Simulation summary

EAM (force field) gives L10 AuCu (space group P4/mmm) a bulk modulus of 123 GPa. Measurements on AuCu (alloy, Fm-3m) find a bulk modulus of 163 GPa ((C11+2C12)/3 from measured elastic constants).
PET-OMat-S (machine-learned potential) gives Mg<sub>8</sub>S<sub>4</sub>SeTe<sub>3</sub> (space group P3m1) a bulk modulus of 43 GPa.
CHGNet 0.3.0 (machine-learned potential) gives Na<sub>2</sub>O<sub>6</sub>OsTa (space group R-3) a bulk modulus of 116 GPa.
DFT (PBEsol) predicts that Al<sub>2</sub>NP (space group R3m) has a bulk modulus of 113 GPa.
SevenNet-0 (machine-learned potential) gives GeSiO4 (space group I-4) a bulk modulus of 24 GPa.
PET-OMat-S (machine-learned potential) predicts that BeCd2ZnSe4 (space group Pmm2) has a bulk modulus of 52 GPa.
DFT (PBEsol) gives L12 Al<sub>3</sub>Y (space group Pm-3m) a bulk modulus of 81 GPa.
DFT (PBE) predicts that C<sub>2</sub>SiTi (space group R3m) has a bulk modulus of 179 GPa.
DFT (PBE) predicts that B2 AlNi has a bulk modulus of 161 GPa. Experiment gives it a bulk modulus of 166 GPa.
DFT (PBE) gives cubic CaO<sub>3</sub>Ti (space group Pm-3m) a bulk modulus of 177 GPa. Experimentally, CaO3Ti (perovskite, Pnma) has a bulk modulus of 177 GPa (isotropic aggregate).
PET-OMAD-S (machine-learned potential) predicts that Cd<sub>2</sub>HgSe<sub>3</sub> (space group P3m1) has a bulk modulus of 51 GPa.
DFT (PBEsol) gives O<sub>6</sub>PtSeSr<sub>2</sub> (space group C2/m) a bulk modulus of 64 GPa.
DFT (PBE) gives O<sub>4</sub>SiTi (space group Cmmm) a bulk modulus of 236 GPa.
GFN1-xTB (tight binding) predicts that rocksalt NTi (space group Fm-3m) has a bulk modulus of 237 GPa. When NTi (Fm-3m) is measured, the bulk modulus is 325 GPa (cubic).
PET-MAD-S 1.6 (machine-learned potential) predicts that WO3 (space group P4/nmm) has a bulk modulus of 147 GPa. In experiments on WO3 (P21/c), the bulk modulus is 27 GPa.
DFT (PBE) gives wurtzite OZn (space group P6<sub>3</sub>mc) a bulk modulus of 129 GPa. When it is measured, the bulk modulus is 143.58 GPa (wurtzite, single crystal, 293 K, adiabatic, Hill average, ultrasonic pulse).